Computed values

compound	symmetry	case	theory	result	experiment
monoclinic CGe₃HfPbSi₂	Cm	-	MACE-MPA-0 (machine-learned potential)	shear modulus (Hill average) 14.43 GPa; Young's modulus (Hill average) 39.62 GPa; Poisson's ratio (Hill average) 0.373; longitudinal speed of sound in a polycrystal 3.244 km/s; transverse speed of sound in a polycrystal 1.460 km/s; elastic Debye temperature 178.8 K	-
tetragonal SrHfO3	I4/mcm	+0.75% biaxial strain in the (110) plane	LC-ωPBE	theoretical smallest direct gap 11.21 eV	SrHfO3 (Pnma): band gap 6.1 eV (film, spectroscopic ellipsometry)
rhombohedral STe₄Zn₅	R3m	-	Stillinger-Weber (force field)	elastic constant C44 23.16 GPa; Poisson's ratio (Hill average) 0.329; longitudinal speed of sound in a polycrystal 4.395 km/s; transverse speed of sound in a polycrystal 2.218 km/s; elastic Debye temperature 248.3 K	-
tetragonal VZnZr₂	P4/mmm	-	GGA-PBEsol	lowest optical phonon at the zone centre (negative if imaginary) 126.9 cm⁻¹	-